Computed values

Crystal, Symmetry, Case, Theory, V/N [Å³ per atom], lab value
Ag2In2Sn, #8, -, LDA, 21, -
Ge2BiSb3Se8, #6, -, PBEsol, 26, -
MgZnSi2O6, #8, -, rigid-ion Morse (force field), 10, -
K2TaNbO6, #225, -, PBEsol, 13, -
silica, #33, -, non-SCC DFTB (tight binding), 14, SiO2 (P3221): volume 12.56 Å³/atom (diffraction)
ordered CdS0.5Se0.5, #166, -, revTPSS, 22, -
HfZrCSe, R3m, +2.4% biaxial strain in the (0001) plane, SevenNet-0 (machine-learned potential), 17, -
TaSTe, P-6m2, -, optB88-vdW, 24, -
In5GaP6, #6, -3% uniaxial deformation along [010], PET-OMat-S+D3(BJ) (machine-learned potential), 24, -
Pb2HfRuO6, #123, at a pressure of 3 GPa, MACE-MPA-0 (machine-learned potential), 13, -
titanium monosilicide, #65, -, PBE, 15, -
Sr2HfZrO6, #25, -, PBEsol, 14, -
PtPdNi2Si4, #6, -, PBEsol, 13, -
Hf3N2, R3m, +1.6% biaxial strain in the (10-10) plane, PBEsol, 14, -
Sn2NF, #31, -, LDA, 17, -
4H-tin disulfide, -, (0001) in-plane biaxial strain of -0.8%, PBE+D3, 23, -
YScV2Si4S4, I4mm, +0.8% biaxial strain in the (001) plane, PET-MAD-S 1.6 (machine-learned potential), 16, -
TiTaCo6, #123, (100) in-plane biaxial strain of +3%, PBE, 12, -
Mg2YTaO6, #123, -, PBEsol, 14, -
Li4VO4, #82, -, PBEsol, 12, -
Ge2SiC, #156, at a pressure of 8 GPa, PET-OMat-S (machine-learned potential), 17, -
YTiO3, #194, -, SevenNet-l3i5 (machine-learned potential), 13, "YTiO3 (Pnma): volume 11.47 Å³/atom (127 K, diffraction)"
ordered Zr0.5Ti0.5Se2, #65, -, WC, 24, Zr0.5Ti0.5Se2 (P2/m): volume 23.13 Å³/atom (diffraction)
MgSnO3, R32, +1.2% uniaxial strain along [11-20], LDA, 11, -
calomel (mercurous chloride), -, (100) in-plane biaxial strain of +2%, LDA, 25, unstrained HgCl (I4/mmm): volume 27.35 Å³/atom (diffraction)
Cs2SiSe4, C2/m, -, PET-MAD-S 1.6 (machine-learned potential), 36, "volume 35.12 Å³/atom (298 K, diffraction)"
MgO, Fm-3m, +2% biaxial strain in the (001) plane, rigid-ion Morse (force field), 10, unstrained MgO (Fm-3m): volume 9.44 Å³/atom (diffraction)
MoSTe, #160, -, PBE+D3(BJ), 20, -
Al2SbAs, P-4m2, at 4 GPa, PBEsol, 24, -
TaNbW2S8, Pmm2, -, GFN1-xTB (tight binding), 17, -
Nd2CuO4, I4/mmm, +0.75% biaxial strain in the (001) plane, PBEsol, 13, "unstrained Nd2CuO4 (I4/mmm): volume 13.45 Å³/atom (20 K, diffraction)"
bismuth scandate, #161, -, PET-OMat-S (machine-learned potential), 14, BiScO3 (C2): volume 13.73 Å³/atom (diffraction)